Computed values

Crystal, Space group, Case, expt., Theory, Remark, Mean atomic volume [Å³/atom]
BaVCoP₂, "I4̄m2, No. 119", -, -, DFT-PBEsol, -, 18.3
BaAgAl₂, "R3̄m, No. 166", -, -, MS-PBEl, -, 27.3
Sr₂NbN₃, "C2/c, No. 15", +1% isotropic strain within the (001) plane, -, hybrid DFT (HSE06), -, 17.9
NaScS2, R-3m, -3% uniaxial strain along [11-20], -, optPBE-vdW, -, 20.0
CrCo₃, "I4/mmm, No. 139", -, -, PET-OMat-S (machine-learned potential), -, 10.8
VOF3, Aem2, -, "VOF3 (P21/c): volume 13.02 Å³/atom (183 K, diffraction)", vdW-DF3-opt1, -, 12.3
Ta₁₂RhAuSb₂, "Pmm2, No. 25", -, -, SevenNet-l3i5 (machine-learned potential), -, 18.2
Na₂Zn₂GeSn, "P6̄m2, No. 187", -, -, r2SCAN+SOC, -, 21.0
ZrTiO4, I-4m2, -, -, PBEsol+U, -, 12.8
Hf₆GeSi, "Pm3̄, No. 200", -, -, PET-OMAD-S (machine-learned potential), -, 19.2
BeCd₃S₄, "I4̄2m, No. 121", +1% uniaxial deformation along [110], -, DFT (r2SCAN), -, 22.2
CaMgNiGa₂, "P4/mmm, No. 123", pressure: 1.5 GPa, -, PET-MAD-S 1.6 (machine-learned potential), -, 19.4
Sn₆S₂PoTe₃, "C2/m, No. 12", -, -, DFT (r2SCAN), -, 30.3
TiNi₅Cu₂, "I4/mmm, No. 139", -0.8% isotropic strain within the (001) plane, -, DFT-PBEsol, -, 11.0
Co₅NiIn₆, "Cmmm, No. 65", -, -, DFT (r2SCAN), -, 15.2
corundum-type Mg4Ta2O9, P-3c1, at 12 GPa, Mg4Ta2O9 (P-3c1) at ambient pressure: volume 10.82 Å³/atom (diffraction), hybrid DFT (HSE06), -, 10.1
Nb₆AgPd₃, "Amm2, No. 38", -, -, DFT-PBEsol, -, 16.6
FeMn, "R3̄m, No. 166", -, -, MACE-MPA-0 (machine-learned potential), not the ground state, 10.7
Cr₂MoVN₄, "P6̄m2, No. 187", -2.25% isotropic strain within the (0001) plane, -, vdW-DF2, -, 9.1
CaPdPO₆, "P312, No. 149", -, -, TM, -, 11.5
PdGeS, Pca21, +1.5% biaxial strain in the (010) plane, -, DFT (r2SCAN), -, 17.6
Ge₂Sn₃S₂Se₈, "P3m1, No. 156", -, -, SevenNet-l3i5+D3(BJ) (machine-learned potential), -, 23.9
SrHg₂InBi, "C2/m, No. 12", -1% isotropic strain within the (010) plane, -, DFT (r2SCAN), -, 29.2
Chevrel-phase Mo₃S₄, -, -2.25% uniaxial deformation along [11̄00], unstrained Mo3S4 (R-3): volume 18.99 Å³/atom (diffraction), DFT-PBEsol, -, 18.5